First-principles data

| crystal | space group | system | theory | remark | result | experiment |
|---|---|---|---|---|---|---|
| HfTaO4 | P4/mmm | (101) surface, 5.8 Å film | PW91 | - | electronic DOS in a window of about ±0.2 eV centered on the Fermi energy 0.694 states/eV per atom | - |
| Ca3Ge5Si | R3 | - | DFT (PBE) | - | electronic DOS in a window of about ±0.4 eV centered on the Fermi energy 0.141 states/eV per atom; energy relative to the composition-weighted average of CaGe2 and CaSi2 in their P-3m1 forms 6.663 meV atom⁻¹ | - |
| Pd-Ni compound PdNi3 | Pmmn | - | MEAM (force field) | without LO-TO splitting | maximum zone-center phonon frequency (no LO-TO splitting) 267 cm⁻¹ | - |
| SnPtSe4 (tin platinum selenide) | P2/m | - | PBE+D3(BJ) | - | atomic volume 22.5 Å^3/atom | - |
| hafnium carbide | - | (001) surface slab, around 12 Å in thickness | DFT (PBEsol) | - | work function Φ 4.27 eV | - |
| ordered W0.5Mo0.5Se2 | P-6m2 | - | DFT-LDA | - | calculated maximum bandgap in the neighbourhood of the Fermi energy 0.754 eV; calculated energy gap between occupied and unoccupied states 0.754 eV | W0.5Mo0.5Se2 (monolayer, P63/mmc): optical gap = 1.57 eV (monolayer, 300 K, photoluminescence) |
| GaGe2SbTe5 | P3m1 | - | PET-OMat-S (machine-learned potential) | doubtful: it includes the strain energy of another functional's geometry | heat of formation -0.12 eV atom⁻¹ | - |
| Al-Sn compound Al3Sn | I4/mmm | (100) facet, 8.5-Å-thick slab | revPBE+SOC | - | work function Φ 4.16 eV | - |
| zinc-blende Si0.5Ge0.5 | F-43m | - | PET-OMat-S (machine-learned potential) | - | isotropic aggregate V_P 6.134 km/s; transverse sound velocity v_t of the polycrystalline aggregate 3.737 km/s; Debye temperature (elastic) 438.9 K | - |
| HfSSe | Cm | freestanding sheet, thickness of 2 layers | rev-vdW-DF2 | - | ionization potential (IP) 5.88 eV | - |
| beryllium sulfate | I-4 | neutral Be interstitial (Be_{i}), 30-atom host supercell | DFT (PBEsol) | - | calculated maximum bandgap in the neighbourhood of the Fermi energy 4.529 eV; calculated energy gap between occupied and unoccupied states 4.529 eV | - |
| Cl3PY2 | P4/mmm | Si at the P position (Si_{P}), 1 of 4 replaced | revPBE | doubtful | electronic DOS in a window of about ±0.4 eV centered on the Fermi energy 0.197 states/eV per atom | - |
| Co2GeSi | P21 | - | PET-OMat-S (machine-learned potential) | - | heat of formation -0.38 eV atom⁻¹ | - |
| GeN4Si2 | I-42d | neutral vacancy on the N sublattice (V_{N}), 28-atom host supercell | DFT (PBE) | - | average outward movement of the atoms coordinating the defect site -0.062 Å; greatest distance moved by any host atom 0.108 Å | - |
| Ba2FeNbO6 | P4/mmm | neutral O vacancy (next to 1 Fe and 1 Nb), 30-atom cell | DFT (PBEsol) | not the ground state | average outward movement of the atoms coordinating the defect site 0.000 Å; greatest distance moved by any host atom 0.162 Å | - |
| diindium pentatelluride | I4/m | - | PET-OMat-S (machine-learned potential) | - | incompressibility 15 GPa | - |
| Mg-In compound MgIn3 | Pm-3m | (111) facet, 5.4-Å-thick slab | DFT (PBE) | doubtful: the k-mesh, or the interpolation on it, may be too coarse | work function Φ 3.97 eV | - |
| Fe-Co-Pd compound Fe2CoPd | P4/mmm | (110) facet, 3.9-Å-thick slab | DFT (PBE) | - | mean nearest-neighbour distance 2.408 Å; film thickness (nucleus to nucleus) 1.952 Å; shortest nearest-neighbor distance 2.329 Å | - |
| CSi3 (11-20) | P3m1 | 5.1-Å-thick slab | PBE+D3(BJ) | - | electronic DOS in a window of about ±0.2 eV centered on the Fermi energy 0.478 states/eV per atom | - |
| CGe7 | P-43m | Si at the C position (Si_{C}), 1 of 4 replaced | DFT (PBEsol) | - | unit-cell parameter a 5.470 Å; average distance from the dopant site to its 4 nearest neighbors 2.462 Å; per-atom volume change ΔV/V_0 3.076 % | - |
| silicon carbide | P3m1 | B at the C position (B_{C}) (site 5 of 5), 1 of 20 replaced | PET-OMat-S (machine-learned potential) | - | ΔE_sub 1.97 eV | - |
| InGaSe2 | Pm | - | HSE06@PBE | - | calculated E_g (direct) 1.127 eV | - |
| Zr3VC4 (zirconium vanadium carbide) | Pm-3m | Mo at the vanadium position (Mo_{V}), 1 of 4 replaced | TPSS | - | electronic DOS in a window of about ±0.4 eV centered on the Fermi energy 0.386 states/eV per atom | - |
| Ag-Cu-Sn compound AgCu2Sn | Ama2 | (100) facet, 4.4-Å-thick slab | PBEsol+D3(BJ) | - | electronic DOS in a window of about ±0.2 eV centered on the Fermi energy 0.448 states/eV per atom | - |